Compound	Space group	Case	Method	Result	experimental value
Co3O2(BO3)	Pbam	compare: mixture	RPBE	GGA-RPBE atomic volume 9.56 Å3/atom; RPBE formation energy -1.100 eV atom⁻¹; largest magnetic moment on any atom in GGA-RPBE 2.39 μB	volume 9.17 Å³/atom (diffraction)
Ti2Ge3Si	Pmma, orthorhombic	-	DFT-r2SCAN	r2SCAN square-wire resistivity ρ (w = 8 nm, T = 300 K, any SOC correction included) 36.9 μΩ cm; τ_Drude (300 K, r2SCAN, SOC-corrected where applicable) 23.4 fs; phonon contribution to the resistivity at 77 K from Ziman's formula with the r2SCAN functional and any spin-orbit coupling (SOC) correction 2.20 μΩ cm; plasma frequency (r2SCAN, with any SOC correction) 2.98 eV; d ln ρe-ph/dT at T = 300 K (r2SCAN, SOC-corrected where applicable) 0.399 % per K; ratio of the largest to the smallest principal resistivity 3.44	-
BaGe2O5	C2/c, monoclinic	-	r2SCAN, averaged at 300 K, over all directions	average effective mass of holes 5.77 m0	-
chalcopyrite AgAlS2	I-42d	temperature: 300	Boltzmann equation in the hybrid HSE06	mean phonon thermal conductivity at 300 K from Boltzmann transport with the HSE06 hybrid functional 1.46 W m⁻¹ K⁻¹; lowest directional lattice thermal conductivity at 300 K from the Boltzmann transport equation with HSE06 1.37 W m⁻¹ K⁻¹; max/min LTC anisotropy at 300 K (DFT-HSE06 + BTE) 1.09; mean ratio of phonon linewidth to phonon frequency at 300 K from the Boltzmann equation with HSE06 force constants 4.22 %; wave-like tunneling fraction of κL at 300 K from the Boltzmann transport equation with HSE06 11.62 %	-
stannite Cu2HgSiTe4	I-42m, tetragonal	temperature: 900, bands: hse06, carriers: electrons, doping: 19	r2SCAN's bands fitted to HSE06's (with spin-orbit coupling)	Eg used (HSE06+SOC) 0.68 eV	-
Y4Ni2InSi4	C2/m, monoclinic	-	r2SCAN+rVV10	magnetization M 0.0 μB/atom	-
CaTiPd6	P4/mmm, tetragonal	-	DFT-r2SCAN	mean atomic volume 16 Å3/atom	-
rutile MnF2	P42/mnm	-	DFT-r2SCAN	K0 97 GPa	bulk modulus 86 GPa
Cu2HgSiSe4	I-42m, tetragonal	-	DFT-HSE06	calculated smallest direct gap 0.95 eV	-
α-Bi2O2(SeO3)	-	-	r2SCAN+rVV10	magnetization M 0.0 μB/atom	-
Ag5In2Cl12	P-1	-	DFT-r2SCAN	K0 22 GPa	-
Cu2ZnB2O6	P2_1/c, monoclinic	-	r2SCAN+U	largest atomic magnetic moment 0.71 μB; magnetization 0.00 T; energy change from FM to the most stable non-FM ordering -8 meV per magnetic atom	-
SiSe2	Fdd2	gap: HSE06, wavelength: 589, thickness: 500	r2SCAN with independent particles and HSE06's gap, at 589 nm	n at 589 nm (for ħω < direct Eg) 2.55; Δn at 589 nm (for hν < direct Eg) 0.095	-
SrZrTeO6	P312, trigonal	-	DD-RSH-CAM with spin-orbit coupling	calculated Eg^dir − Eg (DD-RSH-CAM) 0.06 eV	-
TaW2	I4/mmm, tetragonal	-	DFT-r2SCAN	K0 280 GPa	-
Sc6N5	C2/m, monoclinic	-	DFT-r2SCAN	mean atomic volume 13 Å3/atom	-
chalcopyrite BeSiAs2	I-42d, tetragonal	-	DFT-r2SCAN	shear modulus 64 GPa; Young's modulus E 153 GPa	-
HfZr2O	C2/c, monoclinic	-	DFT-r2SCAN	mean atomic volume 18 Å3/atom	-
Sc6SbO12	R-3	-	DFT-r2SCAN	mean atomic volume 11 Å3/atom	-
BaRuO4	I4_1/a, tetragonal	-	DFT-r2SCAN	mean free path above which phonons carry half of the heat at 300 K (Boltzmann transport, r²SCAN) 8.7 nm; τ_4ph⁻¹/τ_tot⁻¹ for heat-carrying modes (r2SCAN-BTE, T = 300 K) 22.6 %	-
GaAlN2	Pna2_1, orthorhombic	-	rev-vdW-DF2	E_form -1.1 eV atom⁻¹	-
Ge2SeS	Pmc2_1, orthorhombic	-	r2SCAN+rVV10	volumetric mass density 4.75 g/cm³; decomposition energy ΔEd (compound minus competing phases) 31 meV/atom; cohesive energy 3.72 eV atom⁻¹	-
β-GaO(OH)	-	-	DFT-r2SCAN	highest zone-centre vibrational wavenumber excluding the longitudinal-optical (LO) shift 2749 cm⁻¹; frequency of the most intense Raman mode in the 120–400 cm⁻¹ range 212 cm⁻¹; Raman efficiency of the most intense line between 120 and 400 cm⁻¹ 45.8 10⁻⁹ per cm and steradian; integrated intensity of the strongest Raman peak between 120 and 400 cm⁻¹ relative to the whole spectrum 20 %; total Raman scattering efficiency in the 120–400 cm⁻¹ range (excluding LO modes) 85.3 10⁻⁹ per cm and steradian	-
Cu3Au-type MnPd3	-	-	DFT-r2SCAN	volumetric mass density 10.46 g/cm³; decomposition energy ΔEd (compound minus competing phases) -1 meV/atom; cohesive energy 4.24 eV atom⁻¹; Fermi-level density of states 0.79 per eV per atom	-
Cu2CdSnSeS3	Cm, monoclinic	-	DFT-r2SCAN	volumetric mass density 5.04 g/cm³; decomposition energy ΔEd (compound minus competing phases) 18 meV/atom; cohesive energy 3.43 eV atom⁻¹	-
Ca3Al3N5	P-1, triclinic	(010) surface plane	DFT-r2SCAN	surface energy γ 1.5 J/m²	-
rhombohedral Sb2Te3	R-3m	-	DFT-HSE06	calculated smallest direct gap 0.43 eV	-
YCu2ScTe4	P3m1, trigonal	-	r2SCAN+rVV10	mean atomic volume 27 Å3/atom	-
CdClF	P4/nmm	-	r2SCAN+D4	volumetric mass density 5.53 g/cm³; decomposition energy ΔEd (compound minus competing phases) 66 meV/atom	-
Zr3Te4S2	P3m1, trigonal	-	rev-vdW-DF2	magnetization M 0.0 μB/atom	-
LuPtIn	P-62m, hexagonal	-	DFT-r2SCAN	volumetric mass density 12.93 g/cm³; decomposition energy ΔEd (compound minus competing phases) -59 meV/atom; cohesive energy 5.22 eV atom⁻¹; Fermi-level density of states 0.67 per eV per atom	-
Ti3SiC2	P63/mmc	(20-21) surface	DFT-r2SCAN	surface energy γ 2.2 J/m²	-